crystal, space group, system, measured, theory, remark, result
AlSb3Zr5, P63/mcm, -, -, r²SCAN, -, net magnetization 0.00 Bohr magnetons per atom
F40FeIn7Mg8, C2, (010) slab, -, r²SCAN, -, surface energy per unit area 0.50 J/m2
N4YZr3, Cmmm, "(201) slab, slab: large", -, r²SCAN, -, DFT-r2SCAN adsorption energy of atomic oxygen -1.37 eV
Cu3Au-type Cu3Pt, -, (111) slab, -, r²SCAN, -, ΔE_ads(CO) at the r²SCAN level -1.74 eV
löllingite-type ruthenium diarsenide, -, -, -, r2SCAN+rVV10, -, G 122 GPa; E-modulus 294 GPa
gadolinium gallium garnet (Gd3Ga5O12), -, (100) slab, -, r²SCAN, may be polar, surface energy per unit area 1.91 J/m2
C2NY6, C2/m, -, -, r2SCAN+D4, -, K0 71 GPa
GaInTe3, Cc, -, -, HSE06+D3, -, calculated direct band gap 1.45 eV; calculated E_gap with SO coupling 1.09 eV; density 5.93 g/cm3; E_hull (compound itself excluded from the hull) 3 meV atom⁻¹
Rb2S4Zn3, Ibam, -, -, HSE06, -, calculated band gap 3.92 eV
Ba24Nb15O64Ti, R3m, -, -, r²SCAN, -, volume 17.4 Å3/atom
BiIn4Te3, I4/mmm, Se in an interstitial position (Se_i), -, r2SCAN+rVV10, with the framework broken, interstitial selenium binding energy -0.58 eV
Ni23B6, Fm-3m, -, -, r²SCAN, -, G 97 GPa; E-modulus 256 GPa
Hf6NZr3, Cmc21, (010) slab, -, r2SCAN+rVV10, -, electron work function 3.78 eV
ordered BeGeAs0.5P1.5, C2, (30-1) slab, -, the study of adsorption in HSE06 (starting from r2SCAN's structures), -, energy of oxygen adsorption with the Heyd–Scuseria–Ernzerhof (HSE06) functional -0.17 eV
La3CuGeSe7, P63, (10-10) surface, -, r²SCAN, -, "molecular H2 adsorption energy (DFT, r2SCAN) -0.14 eV"
O8Ra6V, Fm-3m, -, -, r²SCAN, -, volume 21.9 Å3/atom
Ag2CdS3SeSi, Cm, -, -, r²SCAN, -, formation energy from the elements -0.53 eV atom⁻¹
Si2Zr3, P4/mbm, (111) slab, -, r²SCAN, -, surface energy per unit area 2.06 J/m2
BFe2Ni, I-4, (231) slab, -, r²SCAN, -, surface energy per unit area 2.54 J/m2
La8O32V7W, P1, -, -, HSE06, -, formation energy from the elements -3.08 eV atom⁻¹
enargite-type copper thiophosphate, -, -, volume 17.52 Å³/atom (diffraction), HSE06, -, volume 17.6 Å3/atom
Ta4W, I4/m, (121) slab, -, GGA-PBEsol, -, electron work function 4.82 eV
FeB-type thorium monosilicide, -, (102) slab, -, r²SCAN, -, surface energy per unit area 1.28 J/m2
Bi2OSe2, P4/nmm, "(001) surface, atoms: as cut", -, r2SCAN+rVV10, -, ionization potential (semilocal DFT) 5.23 eV; CBM depth below vacuum (semi-local functional) 4.34 eV